DFT-PBEsol run on Si2GeSn (R3m), (0001) in-plane biaxial strain of -3.6% finished: theoretical bandgap = 0.00 eV
HSE06@PBE run on wurtzite SiGe finished: theoretical bandgap = 0.99 eV [expt.: Si0.5Ge0.5 (alloy, amorphous): optical gap 1.45 eV (film, hydrogenated a-Si,Ge:H, about 50 at.% Ge, glow discharge, Tauc plot)]
PBE+D3(BJ) run on CuScCl2Br2 (Cm) finished: theoretical bandgap = 0.68 eV
DFT-PBEsol run on BeLa3PS4 (P-43m), (001) in-plane biaxial strain of -1% finished: theoretical bandgap = 1.42 eV
DFT-PBEsol run on Sc2GaAlO6 (Cm), -2% uniaxial strain along [010] finished: theoretical bandgap = 2.87 eV
GW (G0W0 from PBE) run on Al2PAs (R3m), (11-20) in-plane biaxial strain of -2.4% finished: theoretical bandgap = 1.73 eV
HSEsol run on BaPbTiSnO6 (F-43m) finished: theoretical bandgap = 4.25 eV
PBEsol0 run on 1T-tin(IV) selenide finished: theoretical bandgap = 1.51 eV [expt.: band gap 0.97 eV (trigonal)]
PBE+D3(BJ) run on barium strontium tin oxide (Ba3SrSn4O12) (Pmm2), under uniaxial strain of +2.4% in the [100] direction finished: theoretical bandgap = 0.98 eV
HSE06@PBE run on zinc germanium dinitride (P21/c) finished: theoretical bandgap = 2.93 eV [expt.: ZnGeN2 (beta-NaFeO2-type orthorhombic, Pna21): band gap 3.4 eV (powder, UV-vis diffuse reflectance)]
PBE0@PBE run on hafnium zirconate (Pc), under uniaxial strain of +0.5% in the [100] direction finished: theoretical bandgap = 6.42 eV
AM05 run on SiSn (Fmmm) finished: theoretical bandgap = 0.00 eV
hybrid DFT (HSE06) run on CuAu-I ordered InGaAs2 finished: theoretical bandgap = 0.71 eV [expt.: Ga0.5In0.5As (alloy, F-43m): band gap 0.75 eV]
DFT-PBEsol run on Hg2Zn5S6Te (R3m) finished: theoretical bandgap = 0.00 eV
hybrid DFT (HSE06) run on sodium gold rhenium oxide (NaAuRe2O8) (I-4) finished: theoretical bandgap = 2.61 eV
DFT-PBE run on cadmium thioindate (Fd-3m) finished: theoretical bandgap = 1.33 eV [expt.: band gap 2.28 eV (300 K, indirect, absorption)]
HSE06@PBE run on YGaN2 (R-3m), on the lattice of YInN2 finished: theoretical bandgap = 1.94 eV
GW (G0W0 from LDA) run on 2H-lead diiodide (P-3m1), ε_biax = -2.25% in the (0001) plane, all other strains zero finished: theoretical bandgap = 3.02 eV [expt.: unstrained PbI2 (P-3m1): band gap 2.3 eV]
HSE03 run on Zr2GeSiTe8 (Pmmm) finished: theoretical bandgap = 0.00 eV
DFT-PBEsol run on CdS (P3m1) finished: theoretical bandgap = 1.21 eV [expt.: CdS (phase not stated): band gap 2.4 eV (direct, bulk)]
DFT (LDA) run on gallium aluminum phosphide (Ga2AlP3) (Imm2) finished: theoretical bandgap = 1.53 eV
DFT-PBE run on potassium thallium iodide (KTlI2) (P-3m1) finished: theoretical bandgap = 2.97 eV
r2SCAN+D3(BJ)-ATM run on BaSrHfZrO6 (P42/mmc) finished: theoretical bandgap = 4.03 eV
hybrid DFT (HSE06) run on GaBAsSb (P3m1) finished: theoretical bandgap = 0.00 eV
HSE06@PBE run on Cd2HgS2Se (P3m1), (0001) in-plane biaxial strain of +0.8% finished: theoretical bandgap = 0.95 eV
DFT-PBEsol run on platinum nickel germanide (PtNiGe2) (Pmc21), under uniaxial strain of +2.4% in the [010] direction finished: theoretical bandgap = 0.00 eV
rev-vdW-DF2 run on ZrSe2 (P-3m1) finished: theoretical bandgap = 0.20 eV [expt.: band gap 1.2 eV (1T)]
HSE06@PBE run on Si3Ge2Sn (Imm2), +1% biaxial strain in the (001) plane finished: theoretical bandgap = 0.74 eV
DFT (LDA) run on Ga4N3Sb (P3m1), 1 GPa finished: theoretical bandgap = 0.00 eV
HSEsol run on sodium titanium molybdenum oxide (Na2TiMoO6) (R3) finished: theoretical bandgap = 3.32 eV
DFT-PBE run on indium sulphide (R-3) finished: theoretical bandgap = 0.33 eV [expt.: In2S3 (I41/amd): band gap 2.1 eV]
DFT (r2SCAN) run on tungsten molybdenum telluride (WMoTe4), nanosheet finished: theoretical bandgap = 1.11 eV